Computed values

| Formula | Space group | Case | Functional | Remark | Result | experiment |
|---|---|---|---|---|---|---|
| CaGd4ON4 | No. 87 | - | r2SCAN | without scattering by spins | phononic thermal conductivity κ_ph parallel to the crystallographic a axis at 300 K from the BTE at the r2SCAN level 7.59 W/(m·K); b-axis lattice thermal conductivity at 300 K from the Boltzmann transport equation with r2SCAN 7.59 W/(m·K); lattice contribution to the c-axis thermal conductivity at 300 K from Boltzmann transport theory at the r2SCAN level 8.56 W/(m·K); κ_L (avg., isotopically pure, 300 K, r2SCAN-BTE) 7.98 W/(m·K); maximum directional lattice thermal conductivity at 300 K from the Boltzmann transport equation with r2SCAN 8.56 W/(m·K) | - |
| InPbBi | No. 62 | - | r²SCAN+rVV10, for the best-conducting or the mean polarisation | - | energy of the first plasmon for the polarisation of highest conductivity or averaged over polarisations 11.94 eV | - |
| La2IrCu3 | No. 166 | - | r2SCAN | - | compression modulus 104 GPa | - |
| chalcopyrite CuGaTe2 | No. 122 | - | r²SCANh, of the electrons alone, at long wavelengths | - | refractive index anisotropy (Δn) 0.002; refractive index 3.153 | refractive index = 2.83 (at 2480 nm) |
| Zn2GeS4 | No. 82 | - | HSEsol | - | volume per atom 20 Å³/atom | - |
| In3AsP2 | No. 9 | - | Boltzmann equation in the hybrid HSE06 | - | lattice thermal conductivity anisotropy ratio κ_max/κ_min at 300 K (BTE, HSE06) 1.12; HSE06 Boltzmann-transport lattice thermal conductivity κ_l along the poorest-conducting direction at 300 K 37.02 W/(m·K); mean relative phonon linewidth at 300 K (HSE06) 0.7 %; average lattice thermal conductivity at 300 K (HSE06) 38.93 W/(m·K) | - |
| La8RhIr4 | No. 166 | - | r2SCAN | - | volume per atom 32 Å³/atom | - |
| BeSnP2 | No. 122 | - | HSE06+D3 | - | volume per atom 19 Å³/atom | - |
| Zn3BeSe4 | R3m | (11-20) surface | r2SCAN | - | surface energy 0.4 J/m^2 | - |
| KLi4Pb8 | No. 139 | - | Meep, on r²SCAN | - | extinction ratio of the wire-grid polariser at a wavelength of 365 nm 27.1 dB; optical transmission through the wire-grid polarizer (WGP) at 365 nm 71 % | - |
| CrTi2O5 | No. 2 | - | HSE06, on the structure from r²SCAN+U, of the electrons alone, at long wavelengths | - | refractive index anisotropy (Δn) 0.103; refractive index 2.340 | - |
| HfZrW4 | No. 216 | - | Eliashberg theory (on r²SCAN's linear response, with PBEsol's spin-orbit correction) | - | electronic heat capacity coefficient calculated with r2SCAN, after any correction for spin-orbit interaction 6.74 mJ/(mol K²); r2SCAN superconducting critical temperature from the anisotropic Eliashberg equations with any spin–orbit coupling (SOC) correction applied 0.0 K; dimensionless e-ph coupling constant 0.20; T_c (isotropic Migdal–Eliashberg) 0.0 K; λ⟨ω²⟩ (r2SCAN, with any SOC correction) 72 meV²; α²F-weighted log-average phonon energy from r2SCAN, including any correction for SOC 17.5 meV | - |
| zircon-type TmVO4 | - | temperature: 300 | r²SCAN+U | - | c-axis lattice thermal conductivity at 300 K from the Boltzmann transport equation with r2SCAN+U 8.38 W/(m·K) | - |
| alpha-Bi2Te3 | - | - | HSE06 | - | calculated electronic band gap 1.1 eV | band gap = 0.15 eV (rhombohedral tetradymite, spectroscopy) |
| CsCl-type FeRh | - | - | r2SCAN | - | G 86 GPa; Young's modulus 229 GPa | Young's modulus = 170 GPa (measured Young's modulus) |
| Rb2InGe4As7 | No. 8 | - | HSE06 | - | calculated electronic band gap 0.1 eV | - |
| Mg2ZnBN3 | No. 194 | - | strained cells' levels (r²SCAN, without spin-orbit coupling) | - | deformation potential Ξ of the conduction band 3.0 eV | - |
| zinc-blende GeSi | - | temperature: 300, bands: hse06, doping: 19 | r²SCAN's bands fitted to HSE06's (with spin-orbit coupling) | - | bandgap of the input band structure (HSE06 with spin-orbit coupling, negative if the bands overlap) 1.04 eV | - |
| Cd2P2O7 | P-1 | - | DD-r²SCANH with spin-orbit coupling | - | E_g^dir − E_g (DD-r2SCANH) 0.38 eV | - |
| wurtzite-stannite Cu2ZnGeS4 | No. 31 | temperature: 300, mass of: Ge, mass: 28.0 | Boltzmann equation in r²SCAN, with Ge's mass set to 28 | - | off-diagonal share of the phonon thermal conductivity at 300 K from r2SCAN Boltzmann transport with one atomic species assigned a different mass 2.03 %; four-phonon contribution to the total scattering rate of heat-carrying phonons at 300 K with one element's mass modified (BTE, r2SCAN) 12.7 %; phonon mean free path at 50% cumulative lattice thermal conductivity at 300 K (BTE, r2SCAN, one element's mass changed) 214.9 nm; κ_ph,a (300 K, r2SCAN BTE, modified mass for one atomic species) 8.23 W/(m·K); b-axis lattice thermal conductivity at 300 K (BTE, r2SCAN) with the atomic mass of one element changed 7.21 W/(m·K); r²SCAN Boltzmann transport lattice thermal conductivity κ_lat along c at 300 K with an artificial mass for one element 8.87 W/(m·K) | - |
| NaZnAsO4 | No. 173 | - | r²SCANh | - | calculated E_g (direct) 4.68 eV; calculated band-gap energy (incl. SOC) 4.68 eV; D_calc 3.97 g cm⁻³; formation energy with respect to competing phases -34 meV atom⁻¹ | - |
| B3 MgS | - | - | r²SCAN+rVV10 | - | hydrostatic piezoelectric strain constant 0.0 pC/N; max. piezoelectric shear coefficient d_shear 10.4 pC/N; k²_max (thickness-shear mode) 5.8 % | - |
| zircon-type LuVO4 | No. 141 | - | HSE06 | without LO-TO splitting | maximum zone-center phonon frequency (no LO-TO splitting) 945 cm-1 | highest zone-centre phonon = 900 cm⁻¹ (single crystal, polarized micro-Raman spectroscopy) |
| BeCdSi2As4 | No. 82 | - | perturbation theory (r²SCAN) | - | high-frequency dielectric constant ε_∞ used in the AMSET calculation 10.7 | - |